Within r2SCAN meta-GGA, a neutral missing phosphorus atom in Al3PAs2 (I-4m2) (30 atoms per supercell) is found to have a theoretical widest gap near the Fermi level of 1.198 eV and a theoretical gap between filled and empty levels of 0.000 eV.
Within revPBE, a neutral missing phosphorus atom in LiPSe2 (Cc) (32-atom supercell, +2.4% in-plane biaxial strain, (100)-oriented in the ordered crystal's frame) is found to have a theoretical widest gap near the Fermi level of 0.411 eV and a theoretical gap between filled and empty levels of 0.000 eV.
Within DFT (PBEsol), NiAs-type PtSb is found to have a density of states within about 0.2 eV of the Fermi level of 0.478 states/eV per atom.
The (010) surface of Ag3O4 (P21/c) (13.9-Å-thick slab) was studied in DFT (PBE), where its work function equals 6.2 eV.
The (110) surface of ordered Cs0.5K0.5F (P4/mmm) (5.7-Å-thick slab) was studied in r2SCAN meta-GGA, where its surface energy equals 0.1 J/m2.
SrZnOS (Cmcm) was studied in r2SCAN+D3(BJ), where its bulk modulus equals 77 GPa.
Within optB88-vdW, a neutral nitrogen self-interstitial in rock-salt HfN (32-atom cell, N-rich growth conditions) (remark: doubtful: it includes the strain energy of another functional's geometry) is found to have a defect formation energy of 1.8 eV.
Within r2SCAN meta-GGA, RuMnO4 (Cmmm) is found to have a density of states within about 0.4 eV of the Fermi level of 0.564 states/eV per atom, a spin polarisation near the Fermi level of -5.35 % and a largest spin moment on one atom of 2.579 μB.
Within TPSS, Tl3VSe2S2 (Fmm2) (remark: doubtful: it includes the strain energy of another functional's geometry) is found to have an energy of formation of -0.6 eV/atom.
Within r2SCAN+SOC, molybdenum incorporated on the hafnium sublattice (next to 3 C and 3 N) in Hf2ZrCN2 (P3m1) (1 out of 8) (remark: doubtful: it includes the strain energy of another functional's geometry) is found to have a substitution energy of 2.7 eV.
Within DFT (PBE), ordered W0.75Mo0.25N (Cm) is found to have a density of states within about 0.4 eV of the Fermi level of 0.539 states/eV per atom.
CoCuSi2 (Pmc21) was studied in DFT (PBEsol), where its bulk modulus equals 168 GPa.
A neutral Ti vacancy in epsilon-Ti2N (P42/mnm) (24-atom cell) was studied in DFT (PBE), where its density of states within about 0.4 eV of the Fermi level equals 0.632 states/eV per atom.
Within PW91, the (11-20) surface of Pb3Ge2Si (P3m1) (4.5-Å-thick slab) is found to have an ionization energy of 4.3 eV.
Phosphorus incorporated on the selenium sublattice in K2Se (I4/mmm) (+1.5% biaxial strain in the (001) plane, 1/8 doping) was studied in HSE06@PBE (remark: doubtful), where its theoretical widest gap near the Fermi level equals 1.258 eV.
Within DFT (PBEsol), a neutral copper self-interstitial in ordered CuIn0.5Ga0.5O2 (P2/m) (32 atoms per supercell) is found to have a largest shift of a host atom of 0.475 Å.
B substituting for Ge (site 2 of 2) in Ge2BiSb3Te8 (P1) (1 in 4) was studied in PET-OMAD-S (machine-learned potential) (remark: doubtful), where its substitution energy equals 2.1 eV.
The (11-20) surface of InAl2P3 (P3m1) (7.9-Å-thick slab) was studied in HSEsol, where its ionization energy equals 6.1 eV.
A freestanding sheet of α-Bi2Se3 (1 ML) was studied in r2SCAN+rVV10 (remark: doubtful: it includes the strain energy of another functional's geometry), where its energy of formation equals -0.4 eV/atom.
Lithium incorporated on the magnesium sublattice (site 2 of 2) in ordered Mg0.75Cd0.25F2 (Cmcm) (1 out of 6) was studied in DFT (PBEsol), where its lattice constant a equals 6.279 Å, its lattice constant b equals 13.65 Å, its lattice constant c equals 6.703 Å, its mean distance from the doped site to its 6 nearest neighbours equals 2.070 Å and its change in volume per atom equals -0.137 %.
The (10-10) surface of In6PN5 (P31m) (16.4-Å-thick slab) was studied in r2SCAN meta-GGA, where its surface energy equals 1.4 J/m2.
Within DFT (PBEsol), the (11-20) surface of Ge3Si (P3m1) (5.9 Å film, hydrogen-capped) is found to have an ionization energy of 5.0 eV.
TiSnGeSiO8 (P1) was studied in DFT-LDA, where its theoretical band gap equals 3.2 eV.
Within vdW-DF, the (100) surface of Ag2CuSn (Pmn21) (6.9 Å film) is found to have a work function of 4.3 eV.
Within r2SCAN meta-GGA, Mo8MnCoPt2Ni4 (I4/mmm) is found to have an energy of formation of 0.0 eV/atom.
zinc-blende CdS (F-43m) was studied in PBE+D3(BJ) (remark: doubtful: it includes the strain energy of another functional's geometry), where its energy of formation equals -0.7 eV/atom. In the lab, it shows a formation enthalpy of -147.6 kJ/mol (powder, 298 K, oxide melt drop solution calorimetry).
Within r2SCAN meta-GGA, lead incorporated on the gallium sublattice in AlInGaPSb2 (P21) (1 out of 4) is found to have a lattice constant a of 6.136 Å, a lattice constant b of 6.134 Å, a lattice constant c of 9.624 Å, a mean distance from the doped site to its 4 nearest neighbours of 2.924 Å and a change in volume per atom of 3.198 %.
Within HSE06 hybrid DFT, the (10-10) surface of wurtzite InAs (P63mc) (14.9 Å film) is found to have an electron affinity of 4.2 eV. Measurements on InAs (F-43m) find an electron affinity of 4.9 eV (300 K).
Ca2SeO (P4/mmm) was studied in DFT (PBEsol), where its mean electronic relative permittivity equals 5.215 and its long-wavelength refractive index (mean over directions) equals 2.284.
ordered Si0.5Sn0.5 (Cm) was studied in r2SCAN meta-GGA, where its density of states within about 0.4 eV of the Fermi level equals 0.087 states/eV per atom.
Bi3SbSeTe5 (Cm) was studied in PET-OMAD-S (machine-learned potential), where its shear modulus (Hill average) equals 15.68 GPa and its Young's modulus (Hill average) equals 39.97 GPa.
Within DFT (PBEsol), lead incorporated on the tin sublattice in MgCu2Sn (P63/mmc) (1 out of 6) (remark: doubtful: it includes the strain energy of another functional's geometry) is found to have a substitution energy of 0.7 eV.